Calculated properties

According to GGA-PBEsol, LiO3Cl in Pnma, orthorhombic (remark: without LO-TO splitting) has a highest-frequency Γ mode without LO–TO splitting of 965 cm-1.
At the GGA-PBE level, Sn8CuPd in C222, orthorhombic (remark: without LO-TO splitting) shows a highest-frequency Γ mode without LO–TO splitting of 153 cm-1.
At the MACE-MPA-0 (machine-learned potential) level, lanthanum scandate in P3m1, trigonal (remark: without LO-TO splitting) shows a highest-frequency Γ mode without LO–TO splitting of 560 cm-1.
According to PET-OMat-S (machine-learned potential), Mg2Co3Ni3C2 in P-4m2 (remark: without LO-TO splitting) has a highest-frequency Γ mode without LO–TO splitting of 680 cm-1.
According to GGA-PBEsol, CdK4P2 in R-3m, rhombohedral (remark: without LO-TO splitting) has a highest-frequency Γ mode without LO–TO splitting of 344 cm-1. When it is measured, the highest zone-centre phonon is 355 cm⁻¹ (powder, far-infrared absorption).
At the SevenNet-l3i5 (machine-learned potential) level, BiAlPb2O6 in Fm-3m, cubic (remark: without LO-TO splitting) shows a highest-frequency Γ mode without LO–TO splitting of 685 cm-1.
At the GGA-PBEsol level, RbCdSb in P4/nmm (remark: without LO-TO splitting) shows a highest-frequency Γ mode without LO–TO splitting of 140 cm-1.
At the modified Tersoff (force field) level, hexagonal diamond silicon in P63/mmc, hexagonal (+0.8% uniaxial deformation along [0001]) (remark: without LO-TO splitting) shows a highest-frequency Γ mode without LO–TO splitting of 616 cm-1. Experiment gives unstrained Si (4-layer polytype, P63/mmc) a highest zone-centre phonon of 516 cm⁻¹ (powder, Raman at room temperature).
At the GGA-PBEsol level, VLaBa2O6 in C2/m, monoclinic (remark: without LO-TO splitting) shows a highest-frequency Γ mode without LO–TO splitting of 746 cm-1.
At the MACE-MPA-0 (machine-learned potential) level, ordered AlIn0.5Ga0.5O3 in P-6m2, hexagonal (remark: without LO-TO splitting) shows a highest-frequency Γ mode without LO–TO splitting of 829 cm-1.
According to r²SCAN, C40 chromium disilicide (uniaxial [0001] strain of +2.4%, laterally clamped) (remark: without LO-TO splitting) has a highest-frequency Γ mode without LO–TO splitting of 470 cm-1. In experiments on unstrained CrSi2 (P6422), the highest zone-centre phonon is 456 cm⁻¹ (single crystal, 295 K, circularly polarised Raman).
At the rigid-ion Morse (force field) level, ZrAl2SrO6 in P4/mmm, tetragonal (remark: without LO-TO splitting) shows a highest-frequency Γ mode without LO–TO splitting of 885 cm-1.
According to MACE-MPA-0 (machine-learned potential), magnesium germanium nitride in R3m, rhombohedral (remark: without LO-TO splitting) has a highest-frequency Γ mode without LO–TO splitting of 783 cm-1.
According to PET-OMat-S (machine-learned potential), VWTiN3 in Imm2, orthorhombic (remark: without LO-TO splitting) has a highest-frequency Γ mode without LO–TO splitting of 592 cm-1.
According to MACE-MPA-0 (machine-learned potential), Ta2ScYO8 in P2, monoclinic (remark: without LO-TO splitting) has a highest-frequency Γ mode without LO–TO splitting of 791 cm-1.
According to GGA-PBE, WNbO4 in Cmmm, orthorhombic (remark: without LO-TO splitting) has a highest-frequency Γ mode without LO–TO splitting of 658 cm-1.
At the SevenNet-l3i5 (machine-learned potential) level, ReAuO4 in I41/a, tetragonal (remark: without LO-TO splitting) shows a highest-frequency Γ mode without LO–TO splitting of 898 cm-1.
According to SevenNet-l3i5 (machine-learned potential), ZrNbPb2O6 in P4/mmm, tetragonal (remark: without LO-TO splitting) has a highest-frequency Γ mode without LO–TO splitting of 619 cm-1.
At the vdW-DF2 level, antifluorite magnesium stannide (remark: without LO-TO splitting) shows a highest-frequency Γ mode without LO–TO splitting of 213 cm-1. In the lab, Mg2Sn (Fm-3m) shows a highest zone-centre phonon of 221 cm⁻¹ (antifluorite, ceramic, 300 K, Raman spectroscopy).
At the r²SCAN level, AgCaAs in P63/mmc, hexagonal (keeping the CaAuAs lattice) (remark: without LO-TO splitting) shows a highest-frequency Γ mode without LO–TO splitting of 230 cm-1.
According to SevenNet-0 (machine-learned potential), VKOS in Pmm2, orthorhombic (remark: doubtful: it relaxed to a cell whose proportions differ from the given one's by over 8%; without LO-TO splitting) has a highest-frequency Γ mode without LO–TO splitting of 473 cm-1.
At the GGA-PBE level, BiLaS3 in P3m1, trigonal (remark: without LO-TO splitting) shows a highest-frequency Γ mode without LO–TO splitting of 248 cm-1.
At the MACE-MPA-0 (machine-learned potential) level, ordered Sc0.8In0.2N in R-3m, rhombohedral (remark: without LO-TO splitting) shows a highest-frequency Γ mode without LO–TO splitting of 606 cm-1.
According to MACE-MPA-0+D3(BJ) (machine-learned potential), TiSn4S10 in P-3m1 (remark: without LO-TO splitting) has a highest-frequency Γ mode without LO–TO splitting of 362 cm-1.